With MS2, we obtain for Al4PAsSb2 [I-42m, #121] a direction-averaged hole mass mh (harmonic mean) of 0.268 m_0. Calculations on MgCdSSe [P3m1, #156] with DFT (PBEsol) yield a direction-averaged hole mass mh (harmonic mean) of 0.482 m_0. With DFT-LDA, we obtain for antifluorite Na2O (remark: doubtful) a direction-averaged hole mass mh (harmonic mean) of 4.932 m_0. Calculations on Li3P [Fm-3m, #225] with DFT (PBEsol) yield a direction-averaged hole mass mh (harmonic mean) of 0.408 m_0, an isotropic shear modulus μ (Hill approximation) of 39.93 GPa, a VRH Young's modulus of 92.81 GPa, a second-order elastic constant C11 of 69.92 GPa and a second-order elastic constant C12 of 33.74 GPa. In experiments on unstrained GaP (F-43m), the hole mass is 0.5 m_e (mean value), the shear modulus is 56.5 GPa and the Young's modulus is 140 GPa. With DFT (PBEsol), we obtain for zinc-blende GaP [F-43m, #216] (-1.2% biaxial strain in the (001) plane) a direction-averaged hole mass mh (harmonic mean) of 0.210 m_0, an isotropic shear modulus μ (Hill approximation) of 53.44 GPa, a VRH Young's modulus of 133.9 GPa, a strain energy of 2.709 meV per atom and an average in-plane stress (tensile positive) of -1.795 GPa. When LiH (Fm-3m) is measured, the shear modulus is 35 GPa (polycrystal, 298 K, 7Li isotope, ultrasound), the Young's modulus is 77.6 GPa (polycrystal, 298 K, 7Li isotope, ultrasound), the C11 is 66.8 GPa (single crystal, 298 K, 7Li isotope, adiabatic) and the C12 is 15 GPa (single crystal, ultrasonic). With DFT (PBEsol), we obtain for LiH [Fm-3m] a direction-averaged hole mass mh (harmonic mean) of 0.380 m_0, an isotropic shear modulus μ (Hill approximation) of 44.79 GPa, a VRH Young's modulus of 95.78 GPa, a second-order elastic constant C11 of 90.34 GPa and a second-order elastic constant C12 of 10.41 GPa. With DFT-LDA, we obtain for CdCl2-type CdBr2 (+4.5% uniaxial strain along [11-20]) (remark: doubtful) a direction-averaged hole mass mh (harmonic mean) of 1.093 m_0. With GLLB-SC, we obtain for rock-salt BaSe [Fm-3m] (at 1.5 GPa) a direction-averaged hole mass mh (harmonic mean) of 0.526 m_0. Calculations on LiBGeO4 [I-4] (-0.8% biaxial strain in the (001) plane) with r2SCAN+rVV10 (remark: doubtful) yield a direction-averaged hole mass mh (harmonic mean) of 3.824 m_0. Calculations on hexagonal Li3Sb [P6_3/mmc, #194] with DFT (PBE) yield a direction-averaged hole mass mh (harmonic mean) of 0.433 m_0. In the lab, SiO2 (stishovite (rutile structure), P42/mnm) at ambient pressure shows a C11 of 453 GPa (298 K) and a C12 of 211 GPa (298 K). In the lab, SiO2 (stishovite, P42/mnm) at ambient pressure shows a shear modulus of 220 GPa and a Young's modulus of 536.2 GPa. Calculations on stishovite (SiO2) (at 8 GPa) with DFT (PBEsol) yield a direction-averaged hole mass mh (harmonic mean) of 1.197 m_0, an isotropic shear modulus μ (Hill approximation) of 220.1 GPa, a VRH Young's modulus of 540.6 GPa, a second-order elastic constant C11 of 465.2 GPa and a second-order elastic constant C12 of 253.5 GPa. Calculations on NaCl-type CsF (-3% biaxial strain in the (001) plane) with DFT (PBEsol) yield a direction-averaged hole mass mh (harmonic mean) of 1.567 m_0, a strain energy of 10.77 meV per atom and an average in-plane stress (tensile positive) of -2.151 GPa. Calculations on hexagonal La2O3 [P-3m1, #164] (-3.6% uniaxial strain along [0001], other dimensions held) with DFT-LDA (remark: doubtful) yield a direction-averaged hole mass mh (harmonic mean) of 1.666 m_0. With DFT-LDA, we obtain for orthorhombic BaCl2 (remark: doubtful) a direction-averaged hole mass mh (harmonic mean) of 1.220 m_0. As measured, InP (F-43m) has a hole mass of 0.4 m_e (sphalerite). Calculations on zinc-blende InP with DFT-LDA yield a direction-averaged hole mass mh (harmonic mean) of 0.101 m_0. Calculations on ScGaPAs [R3m] with DFT (PBEsol) yield a direction-averaged hole mass mh (harmonic mean) of 0.280 m_0, an isotropic shear modulus μ (Hill approximation) of 8.60 GPa, a VRH Young's modulus of 24.71 GPa, a second-order elastic constant C11 of 94.10 GPa and a second-order elastic constant C12 of 46.52 GPa.